{"formula": "Ge2BiSbTe2Se3", "sg": "Cm", "xc": "DFT-r2SCAN", "remark": "doubtful: it includes the strain energy of another functional's geometry", "E_f [eV atom⁻¹]": -0.16}
{"formula": "LiAgF2(100) surface", "sg": "Pmn21", "case": "7.8 Å film", "xc": "DFT-PBE", "electron affinity χ [eV]": 4.68}
{"formula": "ordered W0.5Mo1.5N(100) surface", "sg": "Imm2", "case": "6.3 Å film", "xc": "r²SCAN+rVV10", "remark": "doubtful", "density of states N(E) averaged over approximately E_F ± 0.2 eV [states/eV per atom]": 0.620}
{"formula": "alpha-CdSO4", "sg": "Pmn21", "case": "(100) surface, 13.2 Å film", "xc": "r²SCAN+D3(BJ)", "theoretical bandgap [eV]": 3.39}
{"formula": "TaMo4(110) surface", "sg": "I4/m", "case": "9.9 Å film", "xc": "DFT (LDA)", "nearest-neighbor distance averaged over all atoms [angstrom]": 2.601, "separation of the film's two opposite outermost atomic planes [angstrom]": 8.576, "shortest interatomic contact [angstrom]": 2.482}
{"formula": "ScGaN2", "sg": "P4/mmm", "xc": "DFT-PBEsol", "remark": "doubtful: it includes the strain energy of another functional's geometry", "mixing energy relative to ScN and GaN in the Fm-3m structure [meV per atom]": 94.85}
{"formula": "Ga4Se3S", "sg": "P3m1", "case": "Zn substituting for Ga (site 3 of 4), 1 in 16", "xc": "PBE+D3", "theoretical widest gap in the density of states around E_F [eV]": 0.444, "theoretical energy separation between the highest filled and lowest empty states [eV]": 0.000}
{"formula": "ZrCd2(110) surface", "sg": "I4/mmm", "case": "4.4 Å film", "xc": "DFT-PBEsol", "density of states N(E) averaged over approximately E_F ± 0.2 eV [states/eV per atom]": 1.337}
{"formula": "TiNbRu2", "sg": "Fm-3m", "case": "(110) surface, 4.4 Å film", "xc": "DFT-PBEsol", "density of states N(E) averaged over approximately E_F ± 0.2 eV [states/eV per atom]": 0.858}
{"formula": "ε-Au3In", "xc": "DFT-PBEsol", "cell volume per atom [Å3/atom]": 17.9, "measured": "volume 17.98 Å³/atom (diffraction)"}
{"formula": "ordered WGe0.5Si1.5", "sg": "Amm2", "case": "point defect Bi_Ge, 16.7% Bi", "xc": "DFT-PBEsol", "a-axis lattice constant [angstrom]": 4.598, "b [angstrom]": 4.605, "lattice constant c [angstrom]": 7.996, "⟨d⟩ from the doped site to its 10 NNs [angstrom]": 2.753, "relative change in mean atomic volume [%]": 2.292}
{"formula": "tetragonal SrTiO3(100) surface", "sg": "I4/mcm", "case": "11.0 Å film", "xc": "DFT-PBEsol", "nearest-neighbor distance averaged over all atoms [angstrom]": 1.986, "separation of the film's two opposite outermost atomic planes [angstrom]": 10.27, "shortest interatomic contact [angstrom]": 1.756}